Calculated properties

When OPb in P4/nmm, no. 129 is calculated with r2SCAN, the change of the mean refractive index with pressure is 114.06 10⁻³ per GPa, the largest acousto-optic figure of merit for longitudinal sound is 647.69 10⁻¹⁵ s³/kg and the largest Brillouin figure n⁷p²/ρv is 2345.1 10⁻⁹ m² s/kg.

We ran r2SCAN+rVV10 on RbSeTl in P4/nmm, no. 129 and found that its volume is 34.7 Å³ per atom.

When Ba3S7Zr2 (P42/mnm) is measured, the band gap is 1.28 eV (single crystal, 295 K, photoluminescence peak). We ran HSE06 on Ba₃S₇Zr₂ in I4/mmm, no. 139 and found that its theoretical band gap is 1.24 eV.

We ran r2SCAN on Ca₃F₆Li in R3̄m, no. 166 and found that its width of the clear window above the lowest plasmon is 8.58 eV, its width of the hyperbolic range of photon energy is 1.17 eV, its chroma C* is 14, its lightness L* is 24, its redness a* is 2 and its yellowness b* is -14.

When Mg₂ScY in Fm3̄m, no. 225 is calculated with r2SCAN, the density is 2.98 g/cm³, the energy above competing phases is 12 meV/atom, the cohesive energy is 2.96 eV/atom and the states at Fermi level is 1.12 per eV per atom.

When Ca₂Te₄Th in Cmmm, no. 65 is calculated with r2SCAN, the net magnetic moment is 0.00 μB per atom.

When YMgPb in I4/mmm is calculated with r2SCAN, the lowest plasma frequency of any direction is 2.19 eV, the highest plasma frequency of any direction is 3.30 eV, the root-mean-square Fermi velocity is 5.31 10⁵ m/s, the resistivity times mean free path is 30.7 10⁻¹⁶ Ω m², the resistivity times mean free path, along the best axis is 25.5 10⁻¹⁶ Ω m² and the resistivity times mean free path, along the worst axis is 52.2 10⁻¹⁶ Ω m².

We ran r2SCAN on Cu₄DyMg in F4̄3m, no. 216 and found that its formation energy is -0.24 eV per atom.

When Al₂Li₃Rh in P3̄m1, no. 164 is calculated with r2SCAN, the volume is 14.5 Å³ per atom.

When AlLuO₆Sr₃ in R3̄c, no. 167 is calculated with r2SCAN, of the electrons alone, at long wavelengths, the refractive index is 1.911 and the birefringence is 0.079.

We ran HSE06 on InSiTe3 in R-3 and found that its theoretical least direct gap is 1.29 eV.

When Li₃S₄V in I4̄2m, no. 121 is calculated with r2SCAN, the formation energy is -1.24 eV per atom.